Compound  Symmetry  System  Theory  Result  experiment
Tm₃Mg₂Pd₃ (101̄0) surface  P6₃/mcm, No. 193  -  RPA, on RPBE's structures  RPA adsorption energy of H -0.62 eV; RPA adsorption energy of CO -1.88 eV; RPA relative adsorption energy Ead(H) − Ead(CO) 1.26 eV  -
face-centered cubic Pb  -  -  r²SCAN  atomic volume 31.2 Å^3/atom  volume = 30.33 Å³/atom (diffraction)
CrZr₇O₁₆  P1, No. 1  -  HSE06  computed bandgap energy 2.81 eV  -
Sm₂Cu₂Tl  Cmmm, No. 65  -  RPBE  H adsorption energy (RPBE) -0.48 eV  -
AgBiW₂O₈  C2/m, No. 12  -  HSE06  computed bandgap energy 3.97 eV  -
W₂₃Rh₄₈Si  Pm, No. 6  -  r²SCAN  atomic volume 14.2 Å^3/atom  -
PdAsS  P2₁3, No. 198  -  r²SCAN  atomic volume 17.9 Å^3/atom  volume = 17.56 Å³/atom (diffraction)
Pb₂WO₅  C2/m, No. 12  -  r²SCAN  formation energy per atom -1.87 eV/atom  -
BiGa8V7O24  P-3m1  -  r2SCAN+U  formation energy per atom -2.21 eV/atom  -
Sc₂Zn₂In (110) surface  P4/mbm, No. 127  -  r²SCAN  surface energy 1.38 J/m²  -
MnSi₁₅N₃₂ (022̄1) surface  R3̄, No. 148  -  r²SCAN  surface energy 2.43 J/m²  -
La₁₆Bi₁₅GaO₄₈  R3, No. 146  -  B3LYP  formation energy per atom -2.44 eV/atom  -
LiSmW₂O₈ (110) surface  I4̄, No. 82  -  r²SCAN  surface energy 0.79 J/m²  -
Zr₅Sn₄  P6₃/mcm, No. 193  -  r²SCAN  atomic volume 22.3 Å^3/atom  -
NpAs₂ (001) surface  P4/nmm, No. 129  -  r²SCAN  r2SCAN-calculated adsorption energy E_ads for CO -0.80 eV; C adsorption energy (r2SCAN) 3.38 eV; difference in adsorption energy (C minus CO) at the r2SCAN level 4.18 eV  -
Ag₈Al₇BO₁₆  P1, No. 1  -  r2SCANh  computed bandgap energy 2.12 eV  -
half-Heusler TiFeSb  -  -  r²SCAN  largest atom-resolved magnetic moment 2.05 μB; magnetization 0.21 T; magnitude of the spin polarization at the Fermi level 86 %  -
orthorhombic Sr₂Si  Pnma, No. 62  -  an optimally tuned hybrid (PBE-based, with a spin-orbit correction)  computed Eg,dir − Eg,fund (OT hybrid functional) 0.00 eV  -
Mo₃N₂  Immm, No. 71  -  r²SCAN  shear modulus 164 GPa; Young's modulus (Y) 425 GPa  -
PuGa4  Imma  -  r²SCAN  largest atom-resolved magnetic moment 5.00 μB; magnetization 0.00 T; magnitude of the spin polarization at the Fermi level 0.00 %; E(lowest non-FM order) − E(FM) -61 meV per magnetic atom  -
Ni₅Cu₃  R3̄m, No. 166  -  r²SCAN  density 9.31 g/cm3; energy relative to competing phases 49 meV per atom; crystal binding energy relative to isolated atoms 4.32 eV/atom; DOS at the Fermi level 0.90 per eV per atom  -
NiWO₄  P2₁/c, No. 14  -  r2SCAN+U+rVV10  density 7.84 g/cm3; energy relative to competing phases 90 meV per atom  -
Bi₂TeO₆  Cmce, No. 64  Be_{Bi} defect  the study of a defect (r2SCAN, against HSE06's band edges)  mid-gap defect formation energy in the most favourable chemical-potential limit 2.79 eV  -
Fe₂Si₃  P3̄m1, No. 164  -  r²SCAN  elongation of the equilibrium crystal shape 1.04; equilibrium crystal shape (ECS) flatness 1; fractional area of the dominant set of symmetry-equivalent faces on the Wulff polyhedron 46 %; weighted surface energy of the Wulff shape 1.78 J/m²; formation energy E_f of 5 nm NPs -0.004 eV/atom; sphericity of the equilibrium crystal shape 0.92  -